Simulation summary

KHg2 [Imma], (110) surface, 11.2 Å film by revPBE → work function 1.16 eV
TiNbCN(110) slab [#123], 4.4 Å thick film by WC → work function 3.02 eV
NbCo6Ge6(10-11) slab [#191], 11.2 Å thick film by GGA-PBE → work function 4.76 eV
FeGe2 [I4/mcm], (101) surface, 9.4 Å film by GGA-PBE (remark: not the ground state) → work function 4.24 eV
Ta2NbGe4Si2, (001) film, about 13 Å thick (on the ordered crystal's own axes), with V for the outermost Ge by LDA (remark: doubtful) → work function 5.19 eV
ThS(110) slab [#225], 10.0 Å thick film by LDA → work function 3.28 eV; vs measured: ThS (Fm-3m): work function = 3.4 eV (Richardson constant 100 A/cm2K2)
B20 OsSi(001) slab, 9.6 Å thick film by vdW-DF2 → work function 4.93 eV
orthorhombic NiGe(100) slab [#62], 10.6 Å thick film by GGA-PBE → work function 4.63 eV
rock salt InSe(110) slab [#225], 10.5 Å thick film by LDA → work function 4.63 eV; vs measured: InSe (R3m): work function = 4.5 eV ((001) face, XPS secondary-electron cutoff)
IrMoO5(110) slab [#38], 6.8 Å thick film by GGA-PBE → work function 6.38 eV
Hf2S2SeTe [#6], 2D sheet, 1-layer by PBE+D3(BJ) (remark: doubtful) → work function 4.91 eV
epsilon-Fe(0001) slab, 9.6 Å thick film by GGA-PBEsol (remark: doubtful) → work function 5.30 eV; vs measured: Fe (Im-3m): work function = 4.67 eV
Ti2InC [P63/mmc], (11-20) surface, 7.8 Å film by GGA-PBEsol → work function 3.44 eV
Li3Ag(110) slab [#225], 4.5 Å thick film by PBE+D4 → work function 3.12 eV
R8 Ge(11-20) slab [#148], 17.3 Å slab, dangling bonds saturated with H by GGA-PBEsol → work function 4.14 eV
TaNbN2 [Amm2], (100) surface, 10.3 Å film by GGA-PBE → work function 4.20 eV
CoAg(10-10) slab [#166], 5.5 Å thick film by GGA-PBE → work function 4.41 eV
Ca2CuO2Br2, neutral Ca vacancy in a sheet, 28-atom cell by r²SCAN (remark: doubtful) → work function 6.55 eV
PtPdGe2 [Pmn21], (010) surface, 11.4 Å film by GGA-PBE → work function 4.42 eV
TaGe2, film, in (0001) orientation,, approximately 9 Å thick, with W on the outermost Ta sites by r²SCAN → work function 4.60 eV
B20 RuGe [P213], (001) surface, 12.2 Å film by TPSS → work function 4.50 eV
TiGeSi(100) slab [#43], 3.7 Å thick film by GGA-PBE → work function 3.97 eV
TiTaSi2(11-20) slab [#187], 8.7 Å thick film by GGA-PBEsol → work function 3.58 eV
TiVO4 [I-4m2], (100) surface, 3.8 Å film by GGA-PBE → work function 4.76 eV
ordered PbS0.5Se0.5(11-20) slab [#166], 6.4 Å thick film by GGA-PBEsol → work function 4.38 eV
ZrSnS2Te2, 2D sheet by WC (remark: doubtful) → work function 5.40 eV
Ni3Sn3Bi(010) slab [#8], 4.1 Å thick film by r²SCAN+rVV10 → work function 4.45 eV
Co2ZrSi2(100) slab [#139], 7.4 Å thick film by GGA-PBE → work function 4.26 eV
Ta4VC5 [Immm], (010) surface, 4.4 Å film by GGA-PBEsol → work function 3.45 eV
NiSnSb2 [R3m], (11-20) surface, 8.3 Å film by GGA-PBE → work function 4.46 eV
AuLiGa [F-43m], (110) surface, 10.6 Å film by r²SCAN → work function 3.54 eV
VNbC2(11-20) slab [#187], 7.6 Å thick film by GGA-PBEsol → work function 3.90 eV